DFT results

Compound & Symmetry & System & Theory & Remark & Result & measured \\
\hline
Cu$_{2}$Ag$_{2}$In$_{3}$Sn & Pmm2 & - & GGA-PBEsol & - & density of states within about 0.4 eV of the Fermi energy 0.335 states/eV per atom & - \\
(10$\bar{1}$0) 2H-AlP surface & - & 6.7 Å film & GGA-PBE & - & surface energy per unit area 0.8 J m-2 & - \\
α-NaAlO$_{2}$ & - & under +1.2% of biaxial strain in the (0001) plane (on the ordered crystal's own axes) & HSE03 & - & computed largest gap near E$_{F}$ 5.967 eV; computed ε(lowest unoccupied) − ε(highest occupied) 5.967 eV & - \\
Ga$_{8}$TeSe$_{3}$S$_{4}$ & - & two-dimensional crystal & WC & doubtful & IP 5.9 eV & - \\
ordered Hg$_{0.2}$Zn$_{0.8}$S & R3m & - & GGA-PBEsol & - & m$_{e}$* 0.13 m_0 & - \\
B2NP & R3m & (11-20) surface, 7.3 Å film & HSEsol & - & computed band gap 1.1 eV & - \\
ordered PdGe$_{0.5}$Si$_{0.5}$ & Pmn2$_{1}$ & - & GGA-PBE & - & lattice parameter a 3.463 angstrom; cell length b 5.823 angstrom; c 6.273 angstrom; mass per unit volume 8.232 g/cm^3; mean nearest-neighbour distance 2.496 angstrom; shortest nearest-neighbor distance 2.451 angstrom & - \\
GaSc$_{2}$N$_{3}$ & P3m1 & neutral Sc vacancy (site 3 of 4), 36-atom cell & GGA-PBE & - & maximum site-projected spin moment 0.549 μ_B & - \\
Pb$_{2}$ZrTiO$_{6}$ & Amm2 & - & GGA-PBE & - & lowest ω$_{opt}$(Γ) (< 0 if imaginary) 45.34 cm⁻¹; mean clamped-ion dielectric constant 6.049; directionally averaged long-wavelength refractive index 2.459 & PbZr0.5Ti0.5O3 (alloy, P4mm): refractive index 2.54 (film, ellipsometry at 633 nm); PbZr0.5Ti0.5O3 (perovskite, P4mm): electronic permittivity 5.64 (film, spectroscopic ellipsometry) \\
BaPd2As2 & P4/mmm & Sb substituting for As, 25% Sb & WC & - & density of states within about 0.4 eV of the Fermi energy 0.563 states/eV per atom & - \\
TiSnSe$_{4}$ & C2/m & - & LDA & - & density of states within about 0.2 eV of the Fermi energy 0.371 states/eV per atom & - \\
fluorite-type NiSi$_{2}$ & - & - & LDA & - & density of states within about 0.2 eV of the Fermi energy 0.295 states/eV per atom; ⟨v$_{F}$⟩ 6.763 10⁵ m/s & - \\
ScBi$_{2}$AlO$_{6}$ & R3 & neutral Al vacancy, 40-atom cell, from the pure elements & PET-OMat-S (machine-learned potential) & - & formation enthalpy 10.0 eV & - \\
ordered Ge$_{0.5}$Si$_{0.5}$O$_{2}$ & P2$_{1}$ & - & GGA-PBEsol & - & computed band gap 4.4 eV & - \\
(100) Li$_{2}$CaGeO$_{4}$ surface & I$\bar{4}$2m & 12.8 Å film & HSE06@PBE & - & IP 8.4 eV & - \\
(001) K2NiF4-type Ba$_{2}$SnO$_{4}$ surface & - & 6.6 Å film & PW91 & - & IP 3.6 eV & - \\
Si3GeSn2 & P3m1 & - & WC & - & density of states within about 0.4 eV of the Fermi energy 0.059 states/eV per atom & - \\
Al6As5P & Cm & - & GGA-PBEsol & - & mean atomic volume 22 Å3/atom & - \\
In3Al2GaS2Se4 & Cm & - & PBEsol+D3(BJ) & - & computed band gap 0.9 eV & - \\
In3Al2P5 & Imm2 & - & revPBE & - & computed band gap 1.3 eV & In3Al2P5 (alloy, P63mc): band gap 2.23 eV (nanostructure, 300 K, photoluminescence) \\
ordered Sn$_{0.2}$Ge$_{0.8}$Te & Cm & - & HSEsol & doubtful: the step to a band edge, which was taken from another method's bands, may not hold here & computed E$_{g}$^dir 0.483 eV & - \\
(110) thortveitite-type Mg$_{2}$As$_{2}$O$_{7}$ surface & - & 10.2 Å film & SevenNet-0+D3(BJ) (machine-learned potential) & - & surface energy per unit area 0.7 J m-2 & - \\
rock salt PbSe & - & Bi-on-Pb substitution, 12.5% Bi & rVV10 & doubtful & total spin moment per cell 0.124 μ_B; maximum site-projected spin moment 0.040 μ_B & - \\
(001) Al$_{2}$Si$_{2}$O$_{7}$ surface & C2/c & 4.4 Å film & r²SCAN & - & electron affinity χ 2.0 eV & - \\
(010) In$_{3}$Ga$_{2}$P$_{3}$As$_{2}$ surface & Imm2 & 6.1 Å film & GGA-PBEsol & - & mean nearest-neighbour distance 2.474 angstrom; extent of the slab's atomic coordinates along the surface normal 4.838 angstrom; shortest nearest-neighbor distance 2.359 angstrom & - \\
Ti4Al2CN & P-3m1 & (10-10) surface, 5.2 Å film & GGA-PBE & - & electron work function 4.1 eV & - \\
(001) MgTiO$_{3}$ surface & C2/m & 19.1 Å film & SevenNet-l3i5+D3(BJ) (machine-learned potential) & - & surface energy per unit area 1.0 J m-2 & - \\
Ge$_{4}$H & - & two-dimensional crystal, with F for the outermost H & r²SCAN & - & electron affinity χ 6.9 eV & - \\
(010) ordered PtGe$_{0.5}$Si$_{0.5}$ surface & Pmc2$_{1}$ & 18.0 Å film & r²SCAN & doubtful & density of states within about 0.2 eV of the Fermi energy 0.348 states/eV per atom & - \\
GeSi5N8 & Pm & - & GFN1-xTB (tight binding) & - & computed largest gap near E$_{F}$ 3.915 eV; computed ε(lowest unoccupied) − ε(highest occupied) 3.915 eV & - \\
HfZrTiGeO$_{8}$ & P2 & - & SevenNet-0 (machine-learned potential) & - & K$_{0}$ 171 GPa & - \\
MgB2TiO6 & R-3 & neutral Ti-on-Mg antisite, 40-atom cell & AM05 & - & total spin moment per cell 2 μ_B; maximum site-projected spin moment 0.618 μ_B & - \\